Benchmark for Zn(OH)F (Pnma)

Volume. Calculations give 9.895 Å³/atom with PET-OMat-S (machine-learned potential), 9.44 Å³/atom with AM05, 9.17 Å³/atom with r2SCAN+rVV10, 9.33 Å³/atom with r²SCAN, 9.357 Å³/atom with GGA-PBEsol, 8.964 Å³/atom with LDA, 9.873 Å³/atom with optPBE-vdW, 9.58 Å³/atom with HSE and 9.937 Å³/atom with SevenNet-l3i5 (machine-learned potential). Experiment gives 9.38 Å³/atom (diffraction).